[HSE12s] orthorhombic lithium metazirconate (Cmmm), (010) surface, film thickness 4.7 Å: calculated band gap = 5.6 eV; vs experimental value: bulk Li2ZrO3 (C2/c): smallest direct gap = 5.5 eV (powder, UV-vis diffuse reflectance)
[HSE] tetragonal ScHfZn₂ (P4/mmm), (110) surface, film thickness 9.2 Å: workfunction = 3.9 eV
[BLYP] orthorhombic ordered Mg₀.₅Zn₀.₅Ag₂SiS₄ (Amm2) (remark: doubtful: it includes the strain energy of another functional's geometry): formation energy from the elements = -0.7 eV/atom
[LDA] V4W3Mn (P4/mmm), (110) surface, 4.2 Å film: workfunction = 4.5 eV
[vdW-DF-C09] tetragonal Zr₄IrPt (P4/mcc), neutral platinum self-interstitial, supercell size: 24 atoms (remark: doubtful: the average over energy may be far from the value at the Fermi level itself, and can even change the other way): near-Fermi-level density of states (DOS, window half-width ≈ 0.4 eV) = 1.037 states/eV per atom
[HSEsol] orthorhombic Ca₂VO₄ (Pbam), (010) surface, film thickness 9.2 Å: electron affinity (EA) = 1.1 eV
[PBEsol+D3(BJ)] cubic AuBiAs (P2₁3), (001) surface, film thickness 9.8 Å: near-Fermi-level density of states (DOS, window half-width ≈ 0.2 eV) = 0.326 states/eV per atom
[HSE] orthorhombic Pt₅NiGe₃ (Amm2): calculated band gap = 0.0 eV
[HSE] orthorhombic Ca₂YAu₂AgIn₃ (Amm2), (010) surface, film thickness 20.3 Å (remark: doubtful: it includes the strain energy of another functional's geometry): surface energy = 0.9 J m⁻²
[r²SCAN] NaCa2TlI6 (Amm2), Te substituting for I (site 1 of 4), 1 in 18: calculated largest energy gap near the Fermi level = 2.777 eV, calculated E_gap (HOMO-LUMO) = 0.538 eV
[PET-MAD-S 1.6 (machine-learned potential)] MgSc2In (Fm-3m), neutral Mg-on-Sc antisite, 32-atom cell, from the pure elements: formation enthalpy = 0.5 eV
[sX-LDA] rhombohedral CsHSe (R3m), (112̄0) surface, film thickness 8.4 Å: electron affinity (EA) = 1.8 eV
[HSE] tetragonal Ti₅CrRh₄ (P4/mmm): near-Fermi-level density of states (DOS, window half-width ≈ 0.2 eV) = 0.410 states/eV per atom
[r²SCAN] orthorhombic Hf₂ZrCoCu₂Al₃ (Amm2), (010) surface, film thickness 22.3 Å: surface energy = 2.2 J m⁻²
[LDA] Tl2CdGeS4 (I-42m), (001) surface, 9.7 Å film (remark: doubtful): workfunction = 5.5 eV
[HSE] rhombohedral ordered K₂.₅Li₀.₅Sb (R3̄m), (101̄0) surface, film thickness 5.1 Å: VBM depth below vacuum = 2.1 eV